BaSrBi2O2Se3 (Cm) by vdW-DF3-opt1 (remark: doubtful) -> hole effective mass (harmonic mean over directions) 0.400 m0
Cs2MgI4 (I4/mmm) by r2SCAN meta-GGA -> electron effective mass m* 0.47 m0
D022 Pd3In, +2% biaxial strain in the (110) plane, other dimensions held by r2SCAN meta-GGA -> average nearest-neighbour interatomic distance 2.831 Å, minimum distance from Pd to its nearest neighbors 2.831 Å, distance from palladium to the furthest atom in its first coordination sphere 2.974 Å
CaAl3Au4 (P4/mmm, No. 123) by DFT (PBEsol) -> cell volume per atom 17.5 Å³ per atom
Al3GaP2N2 (I4/mmm, No. 139) by r2SCAN meta-GGA -> cell volume per atom 12.7 Å³ per atom
SrTiO3 (strontium titanate) (R-3, No. 148), +3% biaxial strain in the (10-10) plane, other dimensions held by r2SCAN meta-GGA -> calculated direct band gap 4.026 eV [experiment: unstrained SrTiO3 (cubic perovskite, Pm-3m): smallest direct gap 3.75 eV]
AlBN2 (P3m1, No. 156), -1% biaxial strain in the (0001) plane by r2SCAN meta-GGA -> cell volume per atom 8.1 Å³ per atom
V3In (Pm-3n) by DFT-LDA (remark: doubtful: it includes the strain energy of another functional's geometry) -> E_f 0.15 eV per atom
TaIr (Pnma, No. 62) by PET-OMat-S (machine-learned potential) -> G_Hill 100.5 GPa, E_VRH 265.3 GPa, total-energy difference E − E_P4/mmm -8.26 meV atom⁻¹, Poisson's ratio (Voigt–Reuss–Hill average) 0.320, longitudinal sound velocity v_l (polycrystalline) 4.488 km s⁻¹, transverse wave speed c_T in a polycrystalline solid 2.308 km s⁻¹
Ca3SSe2 (Immm, No. 71) by r2SCAN meta-GGA -> cell volume per atom 25.2 Å³ per atom
In4Al3P4Sb3 (R3m) by DFT (PBEsol) -> softest optical mode frequency at q = 0 (negative if unstable) 25.22 cm⁻¹, direction-averaged lattice contribution to the thermal conductivity at 300 K 9.440 W/m-K, lattice thermal conductivity κ_⊥ (normal to c) at 300 K 11.54 W/m-K, isotropic average of the lattice thermal conductivity tensor at 300 K in the absence of isotopic disorder 9.493 W/m-K
Mg3N2 (magnesium nitride) (P6_3/mmc, No. 194) by PBEsol+D3(BJ) -> calculated direct band gap 1.488 eV [experiment: Mg3N2 (Ia-3): band gap 2.8 eV]
MgPt3 (Fmmm, No. 69) by PET-MAD-S 1.6 (machine-learned potential) -> maximum zone-centre phonon frequency ω_max of the modelled cell 287.7 cm⁻¹
Ca3GaO (Pm-3m), -0.8% biaxial strain in the (001) plane by r2SCAN meta-GGA -> minimum distance from Ga to its nearest neighbors 3.349 Å
ZnAl2HfN4 (I-42m) by vdW-DF2 (remark: doubtful) -> hole effective mass (harmonic mean over directions) 2.198 m0
NaAgLi2ZrO4 (Cm, No. 8) by r2SCAN meta-GGA -> ε_s 13.4
PoO2 (polonium dioxide) (Fm-3m, No. 225), +3% biaxial strain in the (001) plane by LDA+SOC -> strain energy 26.14 meV atom⁻¹, avg. in-plane stress (+ = tension) 10.43 GPa
Ti2PtN (R-3m), on the lattice of Ti2RhN by r2SCAN meta-GGA -> DOS near E_F (about ±0.2 eV) 0.519 states/eV per atom, mean magnitude of the group velocity on the Fermi surface 3.788 10⁵ m/s, ħω_p (directional average) 4.481 eV, intraband plasma frequency ω_p (E ∥ ab) 5.254 eV, direction-averaged ρλ 11.60 10⁻¹⁶ Ω m², in-plane ρ_0 × λ (⊥ c) 8.394 10⁻¹⁶ Ω m²
NbVF6 (I4/mmm, No. 139), +1% uniaxial strain along [110] by DFT (PBEsol) -> lattice parameter a 5.669 Å, unit cell dimension c 7.909 Å, crystallographic density D_x 3.369 g/cm3, average nearest-neighbour interatomic distance 1.985 Å, minimum distance from Nb to its nearest neighbors 1.983 Å, distance from niobium to the furthest atom in its first coordination sphere 2.021 Å
Ba2MgO3 (Immm, No. 71) by r2SCAN meta-GGA (remark: doubtful) -> hole effective mass (harmonic mean over directions) 1.595 m0
NbN (niobium nitride) (I4_1md, No. 109), -2.4% biaxial strain in the (001) plane by r2SCAN meta-GGA -> lattice parameter a 2.835 Å, unit cell dimension c 10.42 Å, crystallographic density D_x 8.477 g/cm3, average nearest-neighbour interatomic distance 2.181 Å, minimum distance from Nb to its nearest neighbors 2.181 Å, distance from niobium to the furthest atom in its first coordination sphere 2.249 Å [experiment: unstrained NbN (phase not stated): density 8470 kg/m³, or 8.47 g/cm³]
ZnIn2GeN4 (I-42m) by r2SCAN meta-GGA -> lattice parameter a 4.774 Å, unit cell dimension c 9.396 Å, crystallographic density D_x 6.571 g/cm3, average nearest-neighbour interatomic distance 1.970 Å
LaYBiTe (Cm, No. 8) by rVV10 -> calculated band-gap energy 0.00 eV
TiTe2 (titanium ditelluride) (Fd-3m, No. 227) by PBEsol+DMFT -> maximum long-time d-shell magnetic moment in the paramagnetic phase 0.076 μ_B, largest instantaneous d-electron local moment 1.476 μ_B
AgCuZnSiS4 (I-4) by rSCAN -> calculated direct band gap 1.557 eV
wolframite-type magnesium tungstate (P2/c, No. 13) by PET-OMAD-S (machine-learned potential) -> cell volume per atom 11.0 Å³ per atom [experiment: volume 10.98 Å³/atom (diffraction)]
FeNi3Al4 (P4/mmm, No. 123) by DFT (PBEsol) -> cell volume per atom 11.6 Å³ per atom
Al6P2AsSb3 (P3m1), -1.5% biaxial strain in the (11-20) plane by r2SCAN meta-GGA -> calculated direct band gap 0.521 eV
Na2ScBiS4 (P2/m) by HSE06 hybrid DFT -> electron effective mass m* 0.85 m0
ScHfMo4 (F-43m) by r2SCAN meta-GGA -> softest optical mode frequency at q = 0 (negative if unstable) 138.4 cm⁻¹
Li5HF4 (R-3m, No. 166), +2% biaxial strain in the (0001) plane by r2SCAN meta-GGA -> strain along the (0001) plane normal -0.626 %
In2CuAg (Pm, No. 6) by DFT (PBEsol) (remark: doubtful: the k-mesh, or the interpolation on it, may be too coarse) -> lattice parameter a 3.099 Å, unit-cell edge length b 3.155 Å, unit cell dimension c 7.908 Å